compound & symmetry & case & theory & remark & result & experiment \\
\hline
ordered LaNiAs$_{0.5}$P$_{0.5}$ & P$\bar{6}$m2 & - & HISS & - & density of electronic states g(E) within roughly 0.2 eV on either side of the Fermi level 0.134 states/eV per atom & - \\
SnGe5S2Te4 & Cm & +2% uniaxial strain along [100], other dimensions held & rev-vdW-DF2 & - & calculated E$_{g}$ (direct) 0.407 eV & - \\
InGa2AlAs4 & Amm2 & - & r2SCAN+D3(BJ)-ATM & - & cell volume per atom 23.9 Å³ per atom & - \\
KLiTe & P$\bar{6}$m2 & - & PET-MAD-S 1.6+D3(BJ) (machine-learned potential) & - & cell volume per atom 30.8 Å³ per atom & KLiTe (P4/nmm): volume = 30.12 Å³/atom (diffraction) \\
cooperite (PtS) & - & - & r²SCAN & - & lattice parameter a 3.495 Å; lattice parameter c 6.111 Å; theoretical density 10.10 g cm⁻³; nearest-neighbor distance averaged over all atoms 2.321 Å; mean interatomic distance between sulfur and its 4 nearest neighbouring atoms 2.321 Å & a = 3.47, c = 6.11 Å (X-ray powder diffraction), density = 10.1 g/cm³ \\
tetragonal SrTiO$_{3}$ & - & +2.4% [110]/[001] shear strain & r²SCAN & - & lowest optical-branch frequency at the BZ center (negative for an imaginary mode) -101.2 1/cm & - \\
ordered Mo$_{0.75}$W$_{0.25}$O$_{3}$ & Cm & (001)-plane biaxial strain: -1.2% & r²SCAN & doubtful & direction-averaged optical dielectric constant 5.239; n$_{avg}$ (long-wavelength limit, mean over directions) 2.289 & - \\
Cd$_{2}$AsI & I$\bar{4}$2d & - & optB88-vdW & - & calculated bandgap energy 0.52 eV & - \\
TaNi$_{6}$Sn & P4/mmm & (110)-plane biaxial strain: -1% & r²SCAN & - & density of electronic states g(E) within roughly 0.2 eV on either side of the Fermi level 0.538 states/eV per atom; E(ε) − E(0) 2.981 meV atom⁻¹; avg. in-plane stress (+ = tension) -3.969 GPa & - \\
CoPtNi$_{2}$N & P4/mmm & - & PBEsol & not the ground state & density of electronic states g(E) within roughly 0.4 eV on either side of the Fermi level 1.410 states/eV per atom; highest spin magnetic moment among all atomic sites 1.271 μ_B & - \\
BaO$_{2}$ & Fm$\bar{3}$m & - & PBEsol & doubtful: a missing or small moment may come from starting with too little spin, or none & density of electronic states g(E) within roughly 0.2 eV on either side of the Fermi level 2.824 states/eV per atom; average band velocity magnitude at E$_{F}$ 1.251 10⁵ m/s; relative total energy (I4/mmm phase taken as zero) 884.9 meV atom⁻¹ & - \\
ordered K$_{0.5}$Na$_{0.5}$TlI$_{2}$ & P2/m & ε = +3% along [100], all other strain components zero & GW (G0W0@r2SCAN) & - & calculated E$_{g}$ (direct) 4.511 eV & - \\
MnSnAl & P42/mmc & on the lattice of MnGaAl & AM05 & - & density of electronic states g(E) within roughly 0.2 eV on either side of the Fermi level 0.620 states/eV per atom; electron spin polarization in an energy window around E$_{F}$ 10.92 %; highest spin magnetic moment among all atomic sites 1.229 μ_B & - \\
ordered Cd$_{0.5}$Hg$_{0.25}$Zn$_{0.25}$S & Pmm2 & - & WC & - & conduction-band effective mass 0.10 m₀ & - \\
Zn$_{3}$Pt$_{6}$CoNi$_{2}$ & C2/m & - & LDA & - & calculated bandgap energy 0.00 eV & - \\
AgAl$_{5}$ & P2/m & - & MS2 & - & density of electronic states g(E) within roughly 0.2 eV on either side of the Fermi level 0.352 states/eV per atom & - \\
Ti5Ag3 & P-4m2 & - & PBEsol & - & cell volume per atom 16.3 Å³ per atom & - \\
SbF$_{3}$ & Ama2 & at 0.5 gigapascals & HSE06+D3 & - & lowest optical-branch frequency at the BZ center (negative for an imaginary mode) 71.59 1/cm & - \\
CdSe & R3m & - & r²SCAN & - & calculated E$_{g}$ (direct) 1.060 eV & CdSe (α, P63mc): band gap = 1.74 eV (298 K) \\
Y$_{2}$S$_{2}$Se & Immm & - & optB88-vdW & - & cell volume per atom 27.5 Å³ per atom & - \\
W$_{2}$GaC & R3m & - & PBEsol & - & E$_{f}$ 0.02 eV per atom & - \\
ordered GaP$_{0.2}$Sb$_{0.8}$ & I$\bar{4}$ & - & PET-OMat-S+D3(BJ) (machine-learned potential) & - & cell volume per atom 26.8 Å³ per atom & - \\
Sc$_{2}$CS & R3m & - & TASK & doubtful & hole eff. mass (directional harmonic avg.) 0.529 m₀ & - \\
Zr$_{5}$C$_{2}$N$_{3}$ & P$\bar{6}$m2 & - & PET-OMat-S (machine-learned potential) & - & lowest optical-branch frequency at the BZ center (negative for an imaginary mode) 38.57 1/cm & - \\
Ga$_{2}$SSe$_{2}$ & Cm & - & PBEsol & - & calculated E$_{g}$ (direct) 0.639 eV & - \\
ScNiCuZn & F$\bar{4}$3m & - & PET-OMat-S (machine-learned potential) & - & E$_{f}$ -0.32 eV per atom & - \\
Cs$_{4}$IrO$_{4}$ & C2/m & - & optB86b-vdW & doubtful: it includes the strain energy of another functional's geometry & E$_{f}$ -1.37 eV per atom & - \\
ordered In$_{0.25}$Al$_{0.75}$As$_{0.25}$Sb$_{0.75}$ & Cm & at 2 gigapascals & GW (G0W0@HSE06) & - & calculated bandgap energy 1.34 eV & - \\
RhAu2Zn3 & P4/mmm & - & MACE-MPA-0 (machine-learned potential) & - & C44 53.34 GPa; VRH Poisson's ratio 0.393; longitudinal sound velocity v$_{l}$ (polycrystalline) 3.670 km s⁻¹; v$_{t}$ (polycrystal) 1.543 km s⁻¹; Debye temperature from elastic constants 209.0 K & - \\
Ba$_{2}$SrIn & P4/mmm & - & PBEsol & - & C13 11.18 GPa; C33 16.51 GPa; C44 12.74 GPa; isotropically averaged Drude plasma energy 2.390 eV; in-plane Drude plasma frequency 2.693 eV; Drude plasma energy ħω_p along the c axis 1.621 eV & - \\
Ag4S3 & I41/amd & - & LDA & doubtful: it includes the strain energy of another functional's geometry & E$_{f}$ 0.06 eV per atom & - \\
RuO2 & P42/mnm & +0.5% uniaxial strain along [100] & r2SCAN+SOC & - & density of electronic states g(E) within roughly 0.2 eV on either side of the Fermi level 0.506 states/eV per atom; E(ε) − E(0) 0.078 meV atom⁻¹; axial stress under uniaxial loading (tensile positive) 0.497 GPa & - \\